First-principles data

crystal, space group, method, result, observed
K3Ta2AsSe11, Cc, r2SCAN+rVV10, cell volume per atom 28 Å³ per atom, volume 27.78 Å³/atom (diffraction)
Cs2W3O9(TeO3), P63, r2SCAN0, cell volume per atom 16 Å³ per atom, "volume 16.03 Å³/atom (296 K, diffraction)"
rock-salt potassium chloride, -, optB88-vdW, isotropic modulus of rigidity 10.7 GPa; isotropic modulus of elasticity E 27.3 GPa; isotropic Poisson's ratio 0.277; elastic stiffness coefficient c11 51.0 GPa; elastic stiffness coefficient c12 5.1 GPa; elastic stiffness coefficient c13 5.1 GPa, "shear modulus 10 GPa (cubic, 293 K, polycrystal average from single-crystal data), Young's modulus 24.25 GPa (NaCl structure, polycrystal, 298 K, Voigt-Reuss-Hill average of single-crystal constants, from single-crystal elastic constants), Poisson's ratio 0.29 (rocksalt), C11 40.3 GPa (at room temperature, on a single crystal), C12 6.9 GPa (cubic, single crystal, 298 K, adiabatic)"
europium manganite (EuMnO3), Pnma, r2SCAN+U, a-axis length 5.463 Å; b-axis length 7.689 Å; c lattice constant 5.417 Å, "a = 5.866, b = 7.448, c = 5.34 Å (diffraction, on the paper's own axes)"